Computed values

[DFT-r2SCAN] LiMgAl4V6O16 (space group C2221): density ρ = 4.23 g/cm^3, energy relative to competing phases = 25 meV/atom, cohesive energy E_c = 6.13 eV atom⁻¹
[r2SCAN+rVV10] Ba9Zn8C48 (space group P-6m2): net spin moment = 0.00 μB per atom
[DFT-PBEsol] MgHfAs2(10-14) slab (space group R-3m): γ_surf = 0.64 J/m2
[DFT-r2SCAN] VCoSn4 (space group P4/nbm): bulk modulus = 90 GPa
[DFT-r2SCAN] K3BiS3 (space group P213), (110) surface: IP = 4.77 eV
[DFT-r2SCAN] Rb4BaCa3Zr2O10 (space group C2): volume per atom = 16.2 Å3/atom
[r2SCAN+U] Li4MoO5 (space group I4): volume per atom = 8.9 Å3/atom; vs experiment: Li4MoO5 (P-1): volume = 8.91 Å³/atom (diffraction)
[DFT-r2SCAN] ThTaN3 (space group Pm-3m): modulus of elasticity in shear = 151 GPa, Young's modulus = 379 GPa
[DFT-r2SCAN] K4Pd3Se2 (space group P-3m1): volume per atom = 26.3 Å3/atom
[DFT-r2SCAN] V4C3N (space group R-3m): bulk modulus = 322 GPa
[DFT-r2SCAN] AuBe5-type ZrCu5: net spin moment = 0.00 μB per atom
[DFT-r2SCAN] TiGe3O8 (space group C2/m): calculated bandgap = 2.23 eV
[RPBE] NbMoGe2Sb2(0 0 1) slab (space group Pmma): RPBE-calculated hydrogen adsorption energy ΔE_H* = -0.08 eV, *CH3 adsorption energy ΔE from RPBE = 0.88 eV, H adsorption energy minus CH3 adsorption energy (RPBE) = -0.96 eV
[derived from a search for surface states (r2SCAN+rVV10)] MgZn2Be3Te6 (space group C2) (remark: may differ on a face or cut of like energy): fraction of the bulk semilocal band gap retained at the surface = 91 %
[r2SCAN+U] NaGdMg2Mo6O16 (space group P3m1): calculated bandgap = 1.90 eV
[G₀W₀@r2SCAN] diamond cubic silicon: calculated smallest direct gap from G0W0 with spin-orbit coupling = 3.39 eV, lowest direct bandgap relative to the fundamental bandgap (one-shot GW with spin-orbit interaction) = 2.07 eV
[r2SCAN, against HSE06's band edges] Ga9As8N (space group P1), interstitial H atom: formation energy of interstitial H⁺ with the Fermi level at the valence band maximum = -0.07 eV
[r2SCAN+rVV10] CsAg4Cd5 (space group P4/nmm): ΔH_f = -0.02 eV atom⁻¹
[DFT-r2SCAN] ZnBeS2 (space group P4_12_12): r2SCAN electronic dielectric constant = 5.02
[DFT-r2SCAN] α-germanium telluride (space group R3m): density ρ = 5.95 g/cm^3, energy relative to competing phases = 35 meV/atom, cohesive energy E_c = 3.10 eV atom⁻¹; vs experiment: density = 6.2 g/cm³, cohesive energy = 589 kJ/mol (heats of formation)
[DFT-r2SCAN] Nb5ZnGa3 (space group P63/mcm): modulus of elasticity in shear = 87 GPa, Young's modulus = 224 GPa
[r2SCAN+rVV10] AuZn4 (space group I4/m): net spin moment = 0.00 μB per atom
[DFT-r2SCAN] NbIn4 (space group Im-3m) (remark: the magnetic order is undecided): largest atomic magnetic moment = 0.37 μ_B, μ_0M_s = 0.00 T, magnitude of the spin polarization at the Fermi level = 0.00 %, ferromagnetic stabilization energy relative to the lowest competing magnetic order = -1 meV per magnetic atom
[DFT-r2SCAN] Mg2SiO4 (space group Fd-3m), (310) surface: γ_surf = 1.81 J/m2